Simulation summary

Formula, Symmetry, Case, experimental value, Theory, Remark, Result
MgAl2, Cmcm, "nickel-for-aluminum substitution (NiAl) (next to 6 Al and 6 Mg), 1 in 24", -, PBE, -, density of states within about 0.4 eV of the Fermi level 0.420 states/eV per atom
plumbous bromide, P42/mnm, "(1 0 0) face, 14.1 Å film", "bulk PbBr2 (Pnma): band gap = 4.1 eV (8 K, two-photon excitation spectroscopy)", HSE06@PBE, "doubtful: the step to a band edge, which was taken from another method's bands, may not hold here", calculated band gap 3.54 eV
1T-platinum(IV) selenide, -, "bismuth-for-selenium substitution (BiSe), under +1.6% of biaxial strain in the (0001) plane, 1 in 18", -, PBE+D3(BJ), -, lattice constant a 3.832 Å; lattice constant c 4.809 Å; mean distance from the doped site to its 3 nearest neighbours 2.725 Å; change in volume per atom 1.991 %
ZrVC2, R-3m, "(11-20) face, 9.3 Å film", -, PBEsol, -, work function 3.54 eV
IrCu, P4/mmm, "(1 1 0) face, 3.8 Å film", -, PBEsol, -, mean distance to the nearest neighbour 2.513 Å; distance between the film's outermost nuclei 1.940 Å; shortest distance between two atoms 2.472 Å
1T-PtSSe, -, "2D form, 1 layer", -, LDA, doubtful, electron affinity 4.99 eV
niobium monohydride, -, "(001) slab, about 8 Å thick, with F for the outermost H", -, PBEsol, -, work function 5.15 eV
rocksalt stannous selenide, -, "(1 1 0) face, 4.2 Å film", "SnSe (orthorhombic (GeS-type, Pnma)): ionisation energy = 4.92 eV ((100) face, XPS secondary cut-off)", LDA, -, ionization energy 5.02 eV
Ga2PAs, Pmc21, "(1 1 0) face, 6.9 Å film", -, HSE06@PBE, -, electron affinity 3.54 eV
3C-germanium carbide, -, -, -, r²SCAN+D3(BJ), -, volume 11.9 Å³ per atom
Sc3InAlN5, Imm2, "(0 1 0) face, 6.7 Å film", -, revTPSS, doubtful: it includes the strain energy of another functional's geometry, surface energy 1.14 J/m²
hexagonal-diamond Ge, P63/mmc, "(11-20) surface, 6.0 Å film, hydrogen-capped", -, rSCAN, -, calculated band gap 2.22 eV
LaNiSi2, Cmcm, "(001) surface, 6.2 Å film", -, PBE, -, work function 3.75 eV
In2NAs, R3m, "neutral In-on-As antisite, 28-atom cell, from the pure elements", -, PET-OMAD-S (machine-learned potential), -, formation energy 0.17 eV
Sc2InGaO6, R3, -, -, PBE, -, hole mass (harmonic mean over directions) 1.814 m_e; energy of mixing from ScInO3 and ScGaO3 in the R3c structure 10.18 meV/atom
indium tribromide, C2/m, -, -, HSE06@PBE, -, calculated band gap 3.61 eV
CuAl3, P4/mmm, "(1 1 0) face, 9.8 Å film", -, PBE, doubtful: it includes the strain energy of another functional's geometry, surface energy 1.10 J/m²
B1 lead monosulfide, -, "(1 1 0) face, 14.6 Å film", "bulk PbS (rocksalt, Fm-3m): smallest direct gap = 0.41 eV (300 K)", HSE06, -, calculated smallest direct gap 0.521 eV
GaAl2As2P, P3m1, -, -, r2SCAN, -, lattice constant a 3.966 Å; lattice constant c 9.706 Å; density 3.825 g/cm³; mean distance to the nearest neighbour 2.413 Å; shortest distance between two atoms 2.378 Å
CoNiSi2, P21, -, -, optB86b-vdW, -, density of states within about 0.2 eV of the Fermi level 0.417 states/eV per atom
Sn3ZnO4, Amm2, "2D form, 2 layers", -, PBE+D3(BJ), -, hole mass (harmonic mean over directions) 1.030 m_e
Al2AsSb, P-4m2, "neutral aluminum monovacancy (VAl), 32-atom cell, from the pure elements", -, PBEsol, -, formation energy 2.75 eV
Na2CuF4, P21/c, "(0 1 0) face, 13.8 Å film", -, revPBE, doubtful: it includes the strain energy of another functional's geometry, surface energy 0.30 J/m²
TaWSi4, Cmmm, "(0 1 0) face, 12.0 Å film", -, PBEsol, -, work function 4.35 eV
W2MoSi4Ge2, C2, -, -, r²SCAN+D3(BJ)-ATM, -, volume 13.8 Å³ per atom
W4Al4BiSb3, Imm2, -, -, PBE, -, formation energy 0.21 eV per atom
MgSnSTe, R3m, "(11-20) face, 18.3 Å film", -, r2SCAN, -, electron affinity 3.54 eV
Mg2SnS3, Immm, "(0 1 0) face, 13.7 Å film", -, HSE06, -, calculated smallest direct gap 1.613 eV
chalcopyrite BeSnAs2, -, "(1 1 0) face, 15.8 Å film", -, r2SCAN, -, ionization energy 5.12 eV
Hg3Zn2SeTe4, Cm, -, -, Stillinger-Weber (force field), without LO-TO splitting, highest zone-center phonon 292 cm⁻¹
ZnSiN2, P3m1, "(11-20) surface, 9.1 Å film", -, r2SCAN, -, mean distance to the nearest neighbour 1.758 Å; distance between the film's outermost nuclei 8.253 Å; shortest distance between two atoms 1.627 Å
BeZnO2, I-42d, -, -, HSE06@PBE, -, calculated smallest direct gap 4.467 eV